First-principles data

When ordered ZrTa2MoSi1.5Ge0.5 in C2, monoclinic is calculated with N12, the average volume per atom is 16 Å³/atom.
When Ga2NiCu3Au2 in Amm2, orthorhombic is calculated with HSE12+SOC, the average volume per atom is 14 Å³/atom.
When PdZrF6 in R-3 (at 4.5 GPa) is calculated with GGA-PBEsol, the average volume per atom is 13 Å³/atom.
We ran GGA-PBEsol on CdBaPF in P4/nmm, tetragonal and found that its average volume per atom is 22 Å³/atom.
We ran r²SCAN on Ga7Pt2Sc in I4/mmm, tetragonal (-1.2% biaxial strain in the (110) plane) and found that its average volume per atom is 17 Å³/atom.
We ran GGA-PBEsol on HfYN2 in R-3m, rhombohedral and found that its average volume per atom is 13 Å³/atom.
When C18H12N2O2 in C2, monoclinic (at 4 GPa) is calculated with r2SCAN+D3(BJ), the average volume per atom is 8 Å³/atom.
We ran MACE-MPA-0 (machine-learned potential) on PdBaF5 in Immm, orthorhombic and found that its average volume per atom is 20 Å³/atom.
When NiCdRbCsF6 in F-43m, cubic (spins ferromagnetic) is calculated with r²SCAN, the average volume per atom is 16 Å³/atom.
When V2Mn4GeSi in P4/mmm is calculated with GGA-PBEsol, the average volume per atom is 11 Å³/atom.
We ran r²SCAN on ordered Sr1.5Ca0.5Au3Ag in F222, orthorhombic (at 2 GPa) and found that its average volume per atom is 24 Å³/atom.
We ran rev-vdW-DF2 on Ni6SiC2F6 in P-31m, trigonal and found that its average volume per atom is 11 Å³/atom.
When ordered Mg0.25Hg0.75Se in Pc, monoclinic (-1% uniaxial strain along [001]) is calculated with GGA-PBEsol, the average volume per atom is 28 Å³/atom.
When CuZn3Co4V4 in I4mm, tetragonal is calculated with SevenNet-0 (machine-learned potential), the average volume per atom is 13 Å³/atom.
When Ni2Ru3Mo in Amm2, orthorhombic (+2% uniaxial strain along [100]) is calculated with rev-vdW-DF2, the average volume per atom is 13 Å³/atom.
When MgBa2B2O6 in R-3m, rhombohedral is calculated with GGA-PBEsol, the average volume per atom is 12 Å³/atom. Experimentally, it has a volume of 12.38 Å³/atom (diffraction).